DFT results

Sc3Fe2O7 in Cm, #8 by PBE+U → a-axis length 5.798 Å, unit-cell parameter b 17.05 Å, c-axis lattice parameter 5.774 Å, cell angle beta (conventional cell) 90.60 degrees
Ga3P2Sb in P3m1, #156 by LDA → bulk modulus K 73 GPa
AgSeVO5 in Pbcm, +1.5% biaxial strain in the (100) plane, other dimensions held by MACE-MPA-0 (machine-learned potential) → E(ε) − E(0) 2.990 meV per atom, half-trace of the in-plane stress tensor (compression negative) 2.149 GPa
HfSnSe2Te2 in Pm, #6, (100) in-plane biaxial strain of -2.4% by rev-vdW-DF2 → volume 28.5 A^3/atom
NbTeSe, isolated sheet by r²SCAN → mean density of states in a window of roughly ±0.2 eV centred on E_F 0.937 states/eV per atom
VFeTiO5 in Cm, #8 by HSE06 → calculated bandgap 1.81 eV
Pb2ZrGeN4 in Cm, #8, (100) in-plane biaxial strain of -1% by PBEsol → volume 16.0 A^3/atom
GaAl3As3Bi in R3m by PBEsol → volume 24.9 A^3/atom
Li2TaPO6 in R-3, #148 by LDA → calculated bandgap 3.48 eV
ordered Ge1.5Si1.5N4 in P-6, #174, (11-20) in-plane biaxial strain of +1.6% by PBE → volume 12.0 A^3/atom
ordered Ge0.75Si1.25C in P3m1, #156, P = 4.5 GPa by GFN1-xTB (tight binding) → mean density of states in a window of roughly ±0.4 eV centred on E_F 0.281 states/eV per atom
InGa2N3 in P63mc, #186 by HSE06@PBE → calculated bandgap 1.65 eV
Pb3Hf3N8 in Imm2, #44 by r²SCAN → volume 14.4 A^3/atom
Mg3ZnO4 in P4/mmm, at 10 GPa by PBE+D3 → volume 9.0 A^3/atom
Ni7Al2Ga2 in P-6m2, #187 by PET-OMat-S (machine-learned potential) → bulk modulus K 153 GPa
TiC3O8 in C2, #5 by r²SCAN → formation energy per atom -1.50 eV/atom
VSnSe4 in P3m1, #156, at the lattice parameters of VSnS4 by LDA → net magnetization 0.14 Bohr magnetons per atom
rhombohedral chromium(III) selenide, (0001) in-plane biaxial strain of +2.4% by PBE → a-axis length 6.497 Å, c-axis lattice parameter 17.27 Å, ρ 5.381 g/cm3, average nearest-neighbor distance ⟨d_NN⟩ 2.549 Å, shortest Cr–neighbor distance in the first coordination shell 2.545 Å, maximum distance from Cr to its first-shell neighbors 2.581 Å; vs experiment: unstrained Cr2Se3 (M (monoclinic, I2/m), C2/m): density 5.8 g/cm³; unstrained Cr2Se3 (R-3): a = 6.25, c = 17.28 Å (diffraction)
Sn3MgO4 in Amm2, #38, (001) in-plane biaxial strain of -0.8% by PBE+D3(BJ) (remark: without LO-TO splitting) → highest optical phonon frequency at Γ 575 1/cm
ordered Ba0.5Sr0.5ZrO3 in Fm-3m, #225 by SevenNet-l3i5 (machine-learned potential) → formation energy per atom -3.21 eV/atom
LiCaAgAl in F-43m, #216, P = 5 GPa by PBEsol → minimum optical phonon frequency ω_min at the Γ point (imaginary modes negative) 139.1 1/cm
Na2In2GeS6 in Cc, #9 by PBEsol → shortest Ge–neighbor distance in the first coordination shell 2.215 Å, maximum distance from Ge to its first-shell neighbors 2.242 Å
NbWS3Se in P3m1, #156 by PBE+D3(BJ) → volume 18.6 A^3/atom
InAl3N4 in P3m1 by PBE → harmonic mean of the directional hole effective masses 0.733 m_0